AlNiPSe (R3m, no. 160)
functional: DFT-PBEsol
elastic Debye temperature: 252.0 K

CsVS3 (C2221)
functional: DFT-HSE06
lowest optical phonon at the zone centre (negative if imaginary): -131.8 cm⁻¹

AgPt4Cd3 (I4/mmm, no. 139)
functional: HSE12
calculated band gap: 0.00 eV

ScGe (Cmcm, no. 63), +3% shear strain between [001] and [100]
functional: DFT-HSE06
lowest optical phonon at the zone centre (negative if imaginary): 115.5 cm⁻¹

Y2BaO4 (Fd-3m, no. 227)
functional: DFT-r2SCAN
lattice constant a: 9.956 Å
density: 5.103 g/cm³
mean distance to the nearest neighbour: 2.332 Å
mean distance from Ba to its 4 nearest neighbours: 2.511 Å

SrZn2AlGe (I4mm)
functional: DFT (LDA)
formation energy: -0.38 eV per atom

NiCo2Si3 (C2/m, no. 12)
functional: RPA@r2SCAN
remark: doubtful: it includes the strain energy of another functional's geometry
formation energy: -0.22 eV per atom

NbFr2SeCl5 (I4mm, no. 107), -3% uniaxial strain along [001]
functional: DFT-HSE06
calculated band gap: 2.64 eV

Al2Ga3Sb5 (Imm2, no. 44)
functional: DFT-HSE06
calculated band gap: 1.26 eV
lab value: Al0.4Ga0.6Sb (alloy, F-43m): band gap 1.16 eV (300 K, cast ingot, p-type 8.6e17 to 2.8e18 cm-3, optical)

ZnTe (P6422), +1.2% biaxial strain in the (11-20) plane
functional: DFT (LDA)
remark: without LO-TO splitting
highest zone-center phonon: 201 cm⁻¹
lab value: unstrained ZnTe (zinc blende, F-43m): highest zone-centre phonon 177 cm⁻¹ (single crystal, 300 K, off-resonance Raman)

TlScTe2 (R-3m, no. 166)
functional: PET-OMat-S (machine-learned potential)
highest zone-centre vibration of the computed cell: 228.6 cm⁻¹

CdO (Fm-3m, no. 225), -1.6% biaxial strain in the (001) plane
functional: LAK
energy relative to the unstrained cell: 5.061 meV/atom
mean in-plane stress, positive in tension: -3.563 GPa

Zn2PBr (P-4m2, no. 115)
functional: PET-OMAD-S (machine-learned potential)
volume: 22.7 Å³ per atom

CaRuPb2O6 (R-3)
functional: HISS
volume: 13.6 Å³ per atom

Ti2As (P4/nmm, no. 129)
functional: optB86b-vdW
formation energy: -0.86 eV per atom

CdMgCa10 (I4/mmm, no. 139)
functional: PET-OMat-S (machine-learned potential)
shear modulus (Hill average): 9.90 GPa
Young's modulus (Hill average): 25.25 GPa
highest zone-centre vibration of the computed cell: 194.4 cm⁻¹
energy of mixing from Ca5Mg and Ca5Cd in the P4/mmm structure: -0.470 meV/atom
Poisson's ratio (Hill average): 0.275
longitudinal speed of sound in a polycrystal: 4.042 km/s

ZrSrO3 (Pnma, no. 62), +2% biaxial strain in the (001) plane, other dimensions held
functional: DFT-r2SCAN
static dielectric constant: 49.5
lab value: unstrained ZrSrO3 (Pnma): static permittivity 38 (ceramic, 293 K, at 1 MHz)

Sn4Sr (I4/mmm, no. 139)
functional: DFT-PBEsol
volume: 30.8 Å³ per atom
lab value: Sn4Sr (Cmcm): volume 28.32 Å³/atom (293 K, diffraction)

antiperovskite InSc3N, -1% uniaxial strain along [111]
functional: DFT-HSE06
volume: 17.5 Å³ per atom
lab value: unstrained InSc3N (Pm-3m): volume 17.60 Å³/atom (diffraction)

NiIr5 (P4/mmm, no. 123)
functional: AM05
density of states within about 0.2 eV of the Fermi level: 1.053 states/eV per atom

AuK2Br3Cl (Amm2, no. 38)
functional: DFT-HSE06
bulk modulus: 11 GPa

Cu3AsS4 (I-42m, no. 121)
functional: r2SCAN+SOC
density of states within about 0.2 eV of the Fermi level: 0.077 states/eV per atom

HgCdZn2S3Se (Amm2, no. 38)
functional: DFT-HSE06
mean distance from Zn to its 4 nearest neighbours: 2.399 Å

GaZnZr (C2/m, no. 12), on the lattice of ZrAuGa
functional: r2SCAN+D3(BJ)-ATM
density of states within about 0.2 eV of the Fermi level: 0.336 states/eV per atom